DFT-r2SCAN run on SrMg₄O₅ (C2/m, No. 12), under biaxial strain of +4.5% in the (001) plane finished: volume per atom = 11.5 Å³ per atom
HSE06+D3(BJ) run on C12H14Ru (P212121), at 3 GPa finished: volume per atom = 7.3 Å³ per atom [measured: C12H14Ru (P212121) at ambient pressure: volume 8.68 Å³/atom (100 K, diffraction)]
DFT-PBEsol run on InAl₄As₄Sb (I4̄m2, No. 119), under biaxial strain of +0.8% in the (001) plane finished: volume per atom = 25.3 Å³ per atom
DFT-PBEsol run on YMnOTe₂ (C2/m, No. 12) finished: volume per atom = 20.8 Å³ per atom
HSE06+D3 run on C6H11AuCl2S3 (P212121) finished: volume per atom = 12.6 Å³ per atom [measured: volume 12.47 Å³/atom (173 K, diffraction)]
DFT-HSE06 run on V4Mn (I4/m) finished: volume per atom = 12.4 Å³ per atom
EAM (force field) run on Pd4Ag5 (C2/m) finished: volume per atom = 15.8 Å³ per atom
EAM (force field) run on Ti₂PtAl₃ (P6₃/mmc, No. 194), under biaxial strain of +3% in the (0001) plane finished: volume per atom = 16.9 Å³ per atom
r²SCAN-L run on Ti2MoRuN4 (P-6m2) finished: volume per atom = 10.0 Å³ per atom
PBE+U run on CsCoCrO₄ (Pmmn, No. 59) finished: volume per atom = 14.6 Å³ per atom
HSE06+D3(BJ) run on C₈H₆N₂O₂Te₄ (P1̄, No. 2), 8 GPa finished: volume per atom = 10.9 Å³ per atom
WC run on ZrNi₂P₂ (I4/mmm, No. 139) finished: volume per atom = 12.9 Å³ per atom
DFT-r2SCAN run on CrMo₃ (Fm3̄m, No. 225), 5 GPa finished: volume per atom = 14.4 Å³ per atom
r²SCAN+rVV10 run on ScGe2SbTe5 (P3m1), at 1 GPa finished: volume per atom = 28.4 Å³ per atom
DFT-PBEsol run on Mg₂Fe₃Ga (R3̄m, No. 166) finished: volume per atom = 14.0 Å³ per atom
DFT (LDA) run on UPd₂Si₂ (I4/mmm, No. 139) finished: volume per atom = 16.1 Å³ per atom [measured: volume 17.67 Å³/atom (diffraction)]
MACE-MPA-0+D3(BJ) (machine-learned potential) run on C₃H₂F₆O₄S₂ (P2₁, No. 4), 4 GPa (remark: doubtful: it relaxed to a cell whose proportions differ from the given one's by over 8%) finished: volume per atom = 10.9 Å³ per atom [measured: C3H2F6O4S2 (P21) at ambient pressure: volume 13.13 Å³/atom (294 K, diffraction)]
MS-PBEl run on Cs₂ScI₅ (P4/mmm, No. 123), uniaxially strained by +0.75% along [001] finished: volume per atom = 56.6 Å³ per atom
DFT-PBEsol run on ScCrFe2C (P4/mmm) (remark: doubtful) finished: volume per atom = 11.3 Å³ per atom
DFT-r2SCAN run on MgAl₂PbO₆ (R3, No. 146) finished: volume per atom = 10.0 Å³ per atom
SevenNet-0+D3(BJ) (machine-learned potential) run on InAl₆Sb₇ (R3, No. 146) finished: volume per atom = 30.0 Å³ per atom
DFT-r2SCAN run on Si₂Ge₃C (Cm, No. 8) finished: volume per atom = 17.4 Å³ per atom
MS1 run on dimolybdenum nitride (Mo₂N) (I4₁/amd, No. 141) finished: volume per atom = 11.9 Å³ per atom [measured: volume 11.76 Å³/atom (diffraction)]
PET-OMAD-S (machine-learned potential) run on orthorhombic NiGe (Pnma) finished: volume per atom = 13.1 Å³ per atom [measured: volume 13.40 Å³/atom (diffraction)]
DFT-PBEsol run on CuGaOSe (P3m1), at 7.5 GPa finished: volume per atom = 15.4 Å³ per atom
DFT-HSE06 run on V2CoIrSi2 (P-4m2) finished: volume per atom = 14.1 Å³ per atom
DFT-r2SCAN run on Au₇Ni₂Sn₂Sb (P3̄m1, No. 164), 12 GPa finished: volume per atom = 16.6 Å³ per atom
GFN1-xTB (tight binding) run on NbMo₃Se₇Te (P3m1, No. 156) finished: volume per atom = 19.3 Å³ per atom
DFT-PBEsol run on Ir₃CuAl₄ (I4/mmm, No. 139), I4/mmm ordering, 42% unlike pairs finished: volume per atom = 13.3 Å³ per atom
PET-MAD-S 1.6+D3(BJ) (machine-learned potential) run on CS₁₄ (R3̄m, No. 166), 8 GPa finished: volume per atom = 19.1 Å³ per atom [measured: CS14 (R-3m) at ambient pressure: volume 25.30 Å³/atom (diffraction)]
TM run on Sc₂OS₂ (P4/nmm, No. 129), under biaxial strain of +3.6% in the (001) plane finished: volume per atom = 18.0 Å³ per atom
r²SCAN+D3(BJ) run on C₂H₂N₂O (Pnma, No. 62), 4 GPa finished: volume per atom = 9.1 Å³ per atom